r2SCAN meta-GGA run on Tl8YBi7O16 (P2) finished: mean atomic volume = 21.7 Å3/atom
r2SCAN meta-GGA run on Th3CaP4 (Pm-3m) finished: mean atomic volume = 25.2 Å3/atom
r2SCAN meta-GGA run on Ta2CaKO6 (Pmn2_1) finished: mean atomic volume = 12.5 Å3/atom
HSE06 hybrid DFT run on MgCuN (P6_3/mmc) finished: mean atomic volume = 14.0 Å3/atom
r2SCANh run on ZnMg2P2 (P3m1) finished: mean atomic volume = 18.3 Å3/atom
optB86b-vdW run on rock-salt PbS finished: mean atomic volume = 26.4 Å3/atom [experimental value: volume 25.98 Å³/atom (200 K, diffraction)]
r2SCAN+rVV10 run on WSe2 (P63mc) finished: mean atomic volume = 20.7 Å3/atom [experimental value: WSe2 (P63/mmc): volume 20.26 Å³/atom (diffraction)]
r2SCAN+D4 run on Bi2AlTe3 (P-3m1) finished: mean atomic volume = 35.1 Å3/atom
r2SCAN meta-GGA run on La4SbO3SeF (P2) finished: mean atomic volume = 21.5 Å3/atom
r2SCAN meta-GGA run on AlBe2AgO4 (P-3m1) finished: mean atomic volume = 8.7 Å3/atom
r2SCAN meta-GGA run on ZrAs (Fm-3m) finished: mean atomic volume = 20.3 Å3/atom [experimental value: ZrAs (P63/mmc): volume 20.16 Å³/atom (diffraction)]
r2SCAN meta-GGA run on ordered Li2ZnGa0.5Al0.5 (P-4m2) finished: mean atomic volume = 14.5 Å3/atom